DFT results

Calculations on In3GaSe3S (P3m1, #156) ((0001) in-plane biaxial strain of -1.5%) with r2SCAN+rVV10 (remark: without LO-TO splitting) yield a highest-frequency Γ mode without LO–TO splitting of 293 cm⁻¹. Calculations on Mn2ZnAl (P4/mmm, #123) with PBEsol yield a magnetic moment of 1.2 Bohr magnetons per atom. Calculations on ReMoO6 (P4mm, #99) with vdW-DF2 yield a C33 of 180.3 GPa, a C44 of 55.33 GPa, a Poisson's ratio (Voigt–Reuss–Hill average) of 0.283, a longitudinal wave velocity of the polycrystalline aggregate of 7.083 km s⁻¹, a transverse acoustic velocity v_T in polycrystalline form of 3.895 km s⁻¹ and a Debye temperature from elastic wave velocities of 530.9 K. Calculations on Ni9Al3C (P4/mmm, #123) (under 6 GPa pressure) with PBE yield a relative change in volume ΔV/V_0 of -3.030 %. Calculations on Al2AsSb (R3m, #160) with HSE06@PBE yield a calculated energy band gap of 1.2 eV. Calculations on CrNbN2 (P4/mmm, #123) with PBEsol yield a mean density of states in a window of roughly ±0.4 eV centred on E_F of 0.460 states/eV per atom, a spin polarization near the Fermi level of 3.19 % and a highest spin magnetic moment among all atomic sites of 2.060 μ_B. With LDA, we obtain for Pb2ZrTiO6 (Pmm2, #25) ((010) in-plane biaxial strain of +1.5%) a total energy per atom referenced to zero strain of 3.931 meV per atom and an average in-plane stress (tensile positive) of 3.003 GPa. With PBEsol, we obtain for YAgSTe (Pmm2, #25) (remark: doubtful: the gap is so narrow that the bands may be inverted) a hole conductivity effective mass (directional harmonic mean) of 0.733 m_e. Calculations on Si2CN4 (Aea2, #41) (under biaxial strain of +2% in the (001) plane, other dimensions fixed) with GFN1-xTB (tight binding) yield an electron band mass of 1.51 m_e. With LDA, we obtain for Pt8Ge3Si5 (Pm) (+4.5% shear strain between [010] and [100]) a mean distance to the closest neighbouring atom of 2.412 angstrom, a minimum first-shell distance around Ge of 2.467 angstrom and a distance from Ge to its farthest first-shell neighbor of 2.952 angstrom. Calculations on Nd2CuO4 (I4/mmm, #139) ((001) in-plane biaxial strain of +0.75%) with r2SCAN yield a magnetic moment of 0.8 Bohr magnetons per atom. With PBE, we obtain for Ga3AlN4 (P3m1, #156) (+2.4% shear deformation between [0001] and [1-100]) a calculated minimum direct band gap of 2.281 eV. In experiments on Ga3AlN4 (alloy, P63mc), the band gap is 3.95 eV (film, 106 nm, 300 K, spectroscopic ellipsometry). Calculations on MnS (P63/mmc) (-2.4% uniaxial strain along [11-20], other dimensions held) with PET-OMat-S (machine-learned potential) yield a total energy per atom referenced to zero strain of 2.676 meV per atom and an applied uniaxial stress (σ > 0 for tension) of -2.656 GPa. With rev-vdW-DF2, we obtain for GaAsP2Te6 (P2_1, #4) a mean first-shell distance at the Te site of 2.624 angstrom. Calculations on Sr2HfTiO6 (P4/m, #83) with PBEsol yield a cell volume per atom of 13 Å3/atom. Calculations on cubic perovskite LaAlO3 with PBEsol yield a calculated energy band gap of 3.4 eV. Experiment gives LaAlO3 (amorphous) a band gap of 5.6 eV. Calculations on SnGe (P6_3/mmc, #194) with PET-MAD-S 1.6 (machine-learned potential) (remark: doubtful: it relaxed to a cell whose proportions differ from the given one's by over 8%) yield an energy difference ΔE with respect to the I-4m2 phase of 43.85 meV per atom. With SevenNet-0 (machine-learned potential), we obtain for MgLaAlO4 (I4mm, #107) a cell volume per atom of 13 Å3/atom. Calculations on ilmenite-type CaSnO3 (under 9 GPa pressure) with PBE+D3(BJ) yield an electron band mass of 0.39 m_e. Calculations on MnPtNi2 (Cmmm, #65) with PET-OMat-S (machine-learned potential) (remark: not the ground state) yield a lowest q = 0 optical phonon frequency ν_opt (minus sign if imaginary) of 95.18 cm⁻¹. With revPBE, we obtain for TiMoAlC (P-3m1, #164) a cell volume per atom of 14 Å3/atom. Calculations on LiCaCu4 (Cmmm) (+0.5% biaxial strain in the (100) plane) with PBE yield a cell volume per atom of 16 Å3/atom. With PBEsol, we obtain for rhombohedral BiAlO3 (R3c, #161) (starting from the P1 structure) a cell volume per atom of 11 Å3/atom. With PBE, we obtain for CdHgZn2S4 (P3m1) (+2% biaxial strain in the (0001) plane) a total energy per atom referenced to zero strain of 5.300 meV per atom and an average in-plane stress (tensile positive) of 1.902 GPa. With PET-MAD-S 1.6 (machine-learned potential), we obtain for SrCd2S3 (Cmmm, #65) (remark: without LO-TO splitting) a highest-frequency Γ mode without LO–TO splitting of 304 cm⁻¹. With PBEsol, we obtain for HfZrO4 (I4_1/a, #88) (-1.2% uniaxial strain parallel to [001]) a length of lattice vector a of 5.055 angstrom, a c-axis length of 10.18 angstrom, a D_calc of 8.518 g/cm³, a mean distance to the closest neighbouring atom of 2.065 angstrom, a minimum first-shell distance around Zr of 2.082 angstrom and a distance from Zr to its farthest first-shell neighbor of 2.082 angstrom. Calculations on WRe3O12 (Pmm2, #25) with r2SCAN+rVV10 (remark: doubtful) yield a mean density of states in a window of roughly ±0.4 eV centred on E_F of 0.316 states/eV per atom. Calculations on SbNbO4 (P2_1/c, #14) (P-1 before relaxation) with r2SCAN yield a shortest interatomic distance involving Nb of 1.797 angstrom. With LDA, we obtain for LaAgO2 (R-3m, #166) (+1% uniaxial strain parallel to [0001]) a cell volume per atom of 19 Å3/atom. Calculations on ZrOTe (F-43m, #216) with GW (G0W0 from PBE) yield a calculated minimum direct band gap of 0.982 eV. Calculations on Ca2NiWO6 (Fm-3m, #225) (same cell size and shape as Sr2NiWO6) with LDA+U yield a highest spin magnetic moment among all atomic sites of 1.669 μ_B. Experimentally, Ca2NiWO6 (P21/c) has an ordered moment of 1.94 μB (for Ni, at 10 K, by neutron diffraction, on a powder). Calculations on BN (F-43m) (-1.2% uniaxial strain along [110]) with HSE06 yield a calculated energy band gap of 5.8 eV. In the lab, unstrained BN (cubic (zincblende), F-43m) shows a band gap of 6.0 eV (indirect).